Calculated properties

AgAuAl2O4 (P-3m1), 2 + 2 superlattice by SCAN+rVV10 → volume 10.9 Å³/atom
AlB3P2Sb2 (No. 35), under 3 GPa pressure by MS1 (remark: doubtful: so small a gap may close between the k-points) → calculated band gap 0.02 eV
TiMo3Si2C6 (P3m1), -1.5% uniaxial strain along [0001] by r2SCAN meta-GGA (remark: without LO-TO splitting) → highest zone-center phonon 785 cm-1
MoVC2 (No. 160), at the lattice parameters of TiMoC2 by r2SCAN meta-GGA → mean distance to the nearest neighbour 2.140 Å, mean distance from the V site to its 6 nearest neighbours 2.143 Å
HfNbSe4 (P2/m) by r2SCAN+D3(BJ) → formation energy -1.21 eV/atom
Y2PdGa (P4/mmm) by r2SCAN meta-GGA → volume 22.1 Å³/atom
Pb4SeS2Te (Pmmm) by r2SCAN meta-GGA (remark: without LO-TO splitting) → highest zone-center phonon 198 cm-1
PdNa2C2 (No. 164), -1.2% [0001] uniaxial strain by HSE12s → calculated smallest direct gap 1.758 eV [lab value: unstrained PdNa2C2 (P-3m1): smallest direct gap 2.09 eV (powder, diffuse reflectance)]